Calculated properties

Within r2SCAN, rhombohedral MgBa4Te5 (R-3m) is found to have a hole mass (harmonic mean over directions) of 0.530 m_e.

Ta2V2CN (P-3m1) was studied in PBEsol, where its density of states within about 0.2 eV of the Fermi level equals 0.467 states/eV per atom, its shear modulus (Hill average) equals 127.1 GPa, its Young's modulus (Hill average) equals 326.7 GPa, its elastic constant C11 equals 465.3 GPa, its elastic constant C12 equals 152.3 GPa and its elastic constant C13 equals 147.1 GPa.

Within r2SCAN, tetragonal CuPS3 (P42/mnm) (at a pressure of 4 GPa) is found to have a lattice constant a of 5.021 Å, a lattice constant c of 14.94 Å, a density of 3.363 g/cm³, a mean distance to the nearest neighbour of 2.078 Å, a shortest distance from Cu to its first shell of neighbours of 2.240 Å and a longest distance from Cu to its first shell of neighbours of 2.240 Å. Experiment gives CuPS3 (P42/mnm) at ambient pressure a = 5.256, c = 15.066 Å (X-ray diffraction).

Within TM, cubic MgCa3Te4 (Pm-3m) is found to have an electron effective mass of 0.15 m_e.

rhombohedral AlZnAsSe (R3m) was studied in PBEsol, where its static dielectric constant equals 11.0.

trigonal Na6OTe2 (P-3m1) was studied in HSE06, where its calculated smallest direct gap equals 2.417 eV.

Within r2SCAN+D3(BJ), hexagonal Zn3Pt2Ca (P6/mmm) is found to have a formation energy of -0.69 eV/atom.

tetragonal AuRhTi4 (P4/mmm) was studied in PBEsol, where its resistivity times mean free path, ρλ (in the basal plane) equals 14.15 10⁻¹⁶ Ω m², its resistivity times mean free path, ρλ (along c) equals 25.19 10⁻¹⁶ Ω m², its Poisson's ratio (Hill average) equals 0.315, its longitudinal speed of sound in a polycrystal equals 5.385 km/s, its transverse speed of sound in a polycrystal equals 2.799 km/s and its elastic Debye temperature equals 372.1 K.